Computed values

Compound; Space group; System; Functional; Remark; Result; experiment
BaSrCdAs2; Cmc21; (001) biaxial strain, ε = -3%; HSE06; -; "calculated minimum direct band gap 1.170 eV; total energy per atom referenced to zero strain 15.79 meV/atom; mean in-plane stress σ∥ (positive = tensile) -2.827 GPa"; -
Ag2HgGeS3Te; Cm; (001) biaxial strain, ε = -1.5%; GW (G₀W₀@r2SCAN); -; calculated minimum direct band gap 0.867 eV; -
InGa2Al2N5; R3m; -; evGW0@PBEsol; -; calculated minimum direct band gap 2.077 eV; -
KAgAu2Se2; C2/m; -; HISS; -; calculated minimum direct band gap 2.728 eV; -
LiZrPtIn; F-43m; -; DD-r2SCANH; -; calculated minimum direct band gap 2.092 eV; -
LaYTa2O8; P2; (001) biaxial strain, ε = -1.2%; r2SCAN; -; calculated minimum direct band gap 4.772 eV; -
ThNF; R-3m; (0001) plane strained biaxially by +2.25%, remaining dimensions unchanged; HSE06; -; "calculated minimum direct band gap 3.297 eV; total energy per atom referenced to zero strain 16.57 meV/atom; mean in-plane stress σ∥ (positive = tensile) 7.111 GPa"; unstrained ThNF (R-3m): band gap = 3.0 eV (approximate experimental value)
Li4HF3; Pm-3m; -; r2SCAN; -; calculated minimum direct band gap 7.870 eV; -
BaSnBiTaO6; Cm; -; r2SCAN+rVV10; -; calculated minimum direct band gap 3.034 eV; -
KCuInGaTe4; I-4; -; HSE06; doubtful: it relaxed to a cell whose proportions differ from the given one's by over 8%; "calculated minimum direct band gap 1.002 eV; hole effective mass (harmonic mean over directions) 0.422 m_e"; -
Ti2Ru3Bi2; R3m; on the lattice of Ti2Ru3Sb2; DD-PBE0; -; calculated minimum direct band gap 0.929 eV; -
RbN3; P4/mmm; -; DD-RSH-CAM; -; calculated minimum direct band gap 7.375 eV; -